Task: estimate the r²SCAN result for intermetallic Pd₃CuAg₂ in P3̄m1.
Answer: theoretical density 10.87 g/cm³, mean nearest-neighbor separation 2.668 Å, lattice parameter a 4.408 Å, c-axis lattice parameter 5.433 Å, average nearest-neighbor distance around Cu (CN = 8) 2.682 Å and average nearest-neighbor distance around Ag (CN = 8) 2.718 Å

Q: What does HSE give for intermetallic TiRuAl₂ in F4̄3m?
A: The computed E_g is 0.86 eV.

Q: What does r²SCAN give for CaMg2Sb2 in P-3m1 (+1% uniaxial strain along [11-20])?
A: The computed E_g is 1.09 eV.

Task: estimate the TM result for TiMoCu in P4/nmm.
Answer: ΔH_f -0.15 eV atom⁻¹

Task: estimate the SOGGA11 result for In₂SiSTe₂ in P3m1 (remark: doubtful: it relaxed to a cell whose proportions differ from the given one's by over 8%).
Answer: ΔH_f -0.21 eV atom⁻¹

Q: What does r²SCAN give for Ba₄N₂Se in Cmcm?
A: The hole eff. mass (directional harmonic avg.) is 0.863 mₑ.

Q: What does DD-RSH-CAM give for aluminum vanadate (AlVO₄) in F4̄3m (biaxial ε_∥ = +1%, (001) plane)?
A: The computed E_g is 8.15 eV.

Q: What does GGA-PBEsol give for Rb₂Sb₂STe₂Se in P1?
A: The cell volume per atom is 37.2 A^3/atom.

Task: estimate the GGA-PBEsol result for Ti5Pd in Cmmm (+1% uniaxial strain along [100]).
Answer: min. optical phonon freq. at Γ (imag. as negative) 73.81 cm⁻¹

Task: estimate the r²SCAN result for BSi₂As in I4̄2d (biaxial ε_∥ = +0.5%, (100) plane) (remark: without LO-TO splitting).
Answer: maximum zone-center phonon frequency (no LO-TO splitting) 748 cm⁻¹

Task: estimate the HISS result for the tin boride SnB in R3m.
Answer: D(E) averaged from about 0.2 eV below to about 0.2 eV above E_F 0.213 states/eV per atom and Fermi velocity averaged over the Fermi surface 12.49 10⁵ m/s

Task: estimate the WC result for the lead tin telluride PbSnTe₂ in R3m (uniaxially strained by -1.2% along [11̄00]).
Answer: computed lowest direct band-gap energy E_dir 0.975 eV

Task: estimate the GGA-PBEsol result for intermetallic Y₂Au₂Al in Cmmm.
Answer: min. optical phonon freq. at Γ (imag. as negative) 70.35 cm⁻¹

Q: What does PET-OMAD-S (machine-learned potential) give for CdZnSeTe in Pmm2?
A: The cell volume per atom is 28.0 A^3/atom.

Measurements on Sr2Nb2O7 (Cmc21) find a static permittivity of 42 (at 100 kHz).
Q: What does GGA-PBEsol give for strontium pyroniobate (Sr₂Nb₂O₇) in C2/m?
A: The static dielectric constant ε_0 is 11.6.

Task: estimate the GGA-PBEsol result for CsInTe2 in I-4m2.
Answer: ΔH_f -0.67 eV atom⁻¹

Q: What does r²SCAN give for intermetallic HfAgZn₂ in F4̄3m?
A: The cell volume per atom is 16.5 A^3/atom.

Task: estimate the HSE result for BaMg₂Se₂S in Imm2.
Answer: highest Γ-point phonon frequency of the simulation cell 309.2 cm⁻¹ and ΔH_mix relative to BaMg₂S₃ (Immm) and BaMg₂Se₃ (Immm) 1.760 meV/atom

Q: What does r²SCAN give for magnesium sesquicarbide (Mg₂C₃) in C2/m?
A: The min. optical phonon freq. at Γ (imag. as negative) is 232.3 cm⁻¹.

In experiments on TeO3 (R-3c), the volume is 11.35 Å³/atom (diffraction).
Task: estimate the MACE-MPA-0 (machine-learned potential) result for tellurium trioxide (TeO₃) in Pnma.
Answer: cell volume per atom 12.3 A^3/atom

Q: What does MACE-MPA-0 (machine-learned potential) give for intermetallic Nb₅Ga in P2/m (+1.5% [100] uniaxial strain, lateral dimensions fixed) (remark: without LO-TO splitting)?
A: The maximum zone-center phonon frequency (no LO-TO splitting) is 219 cm⁻¹.

Task: estimate the HSE result for intermetallic WCdAl₂ in I4/mmm.
Answer: D(E) averaged from about 0.4 eV below to about 0.4 eV above E_F 0.076 states/eV per atom and highest Γ-point phonon frequency of the simulation cell 351.2 cm⁻¹

Task: estimate the LDA result for SrInB2O6 in R-3.
Answer: ΔH_f -2.54 eV atom⁻¹

Q: What does GGA-PBEsol give for the niobium tungsten ruthenium silicide NbWRu₆Si₄ in I4/mmm?
A: The D(E) averaged from about 0.4 eV below to about 0.4 eV above E_F is 0.503 states/eV per atom.

Q: What does PET-OMAD-S (machine-learned potential) give for Cd₅S₂Te₃ in I4̄m2?
A: The K_0 is 47 GPa.

Task: estimate the rev-vdW-DF2 result for Ag2HgSiSTe3 in Cm (remark: without LO-TO splitting).
Answer: maximum zone-center phonon frequency (no LO-TO splitting) 491 cm⁻¹

Task: estimate the GGA-PBEsol result for the yttrium scandium indium nitride YScIn₂N₄ in I4̄m2 (biaxial ε_∥ = +4.5%, (001) plane).
Answer: cell volume per atom 13.5 A^3/atom

Task: estimate the SevenNet-0 (machine-learned potential) result for BaSbO₃ in R3̄ (biaxial ε_∥ = -1.5%, (112̄0) plane).
Answer: cell volume per atom 15.5 A^3/atom

Q: What does SCAN+rVV10 give for Ga7AlSb8 in R3m (remark: doubtful: it includes the strain energy of another functional's geometry)?
A: The ΔH_f is -0.13 eV atom⁻¹.

In the lab, SrSiO3 (C2/c) shows a volume of 14.87 Å³/atom (293 K, diffraction).
Task: estimate the rigid-ion Morse (force field) result for SrSiO3 in Pm-3m.
Answer: cell volume per atom 10.5 A^3/atom

Q: What does r²SCAN give for aluminum phosphide (AlP) in P4₂/mnm (uniaxially strained by +3% along [001])?
A: The average strain perpendicular to the loading direction is -0.957 %.

Task: estimate the OFR2 result for TiZr2V in F-43m (remark: doubtful).
Answer: cell volume per atom 19.5 A^3/atom